RbMnPS4 [I4/mcm] by HSE06 -> calculated minimum direct band gap 2.46 eV
La2GeO4Se [#57] by HSE06 -> calculated minimum direct band gap 3.38 eV, calculated energy gap including spin-orbit interaction 3.36 eV
Tl2Hg3S4 [C2/c] by r2SCAN+rVV10 -> calculated minimum direct band gap 1.98 eV, calculated energy gap including spin-orbit interaction 1.76 eV; vs lab value: optical gap 2.05 eV (at an unstated temperature)
NaTlFe2I8 [C2/m] by HSE06 -> calculated minimum direct band gap 2.07 eV, calculated energy gap including spin-orbit interaction 1.93 eV
MgIn2O4 [Imma] by GW (G₀W₀@r2SCAN) -> calculated minimum direct band gap 3.52 eV, QP weight at the VBM 0.76, quasiparticle weight at the conduction band minimum 0.83, calculated energy gap including spin-orbit interaction 3.52 eV, calculated lowest direct bandgap including spin-orbit interaction 3.52 eV
CdPuO2(TeO3)2 [#12] by HSE06 -> calculated minimum direct band gap 2.96 eV
Na5EuNbP4 [Cc] by r2SCAN -> calculated minimum direct band gap 0.25 eV
BaCu2(AsO4)2 [P-1] by HSE06 -> calculated minimum direct band gap 4.08 eV
Li2AcInS4 [#121] by HSE06 -> calculated minimum direct band gap 3.91 eV, calculated energy gap including spin-orbit interaction 3.43 eV, calculated lowest direct bandgap including spin-orbit interaction 3.84 eV
RbCeCdTe3 [#63] by r2SCAN+rVV10 -> calculated minimum direct band gap 1.07 eV, calculated energy gap including spin-orbit interaction 1.01 eV
BaHgSnS4 [Ama2] by GW (G₀W₀@r2SCAN) -> calculated minimum direct band gap 3.34 eV, QP weight at the VBM 0.76, quasiparticle weight at the conduction band minimum 0.80, calculated energy gap including spin-orbit interaction 3.20 eV, calculated lowest direct bandgap including spin-orbit interaction 3.33 eV; vs lab value: band gap 2.77 eV (powder)
BaVN2 [#64] by r2SCAN -> calculated minimum direct band gap 0.52 eV
RbBrF2 [#166] by HSE06 -> calculated minimum direct band gap 4.71 eV, calculated energy gap including spin-orbit interaction 4.46 eV, calculated lowest direct bandgap including spin-orbit interaction 4.55 eV
MnO(SO4) [Pnma] by HSE06 -> calculated minimum direct band gap 2.07 eV
K2Ca3Cl8 [#12] by HSE06 -> calculated minimum direct band gap 6.97 eV, calculated energy gap including spin-orbit interaction 6.84 eV
CsGaH4 [P42/nmc] by HSE06 -> calculated minimum direct band gap 5.74 eV, calculated energy gap including spin-orbit interaction 5.71 eV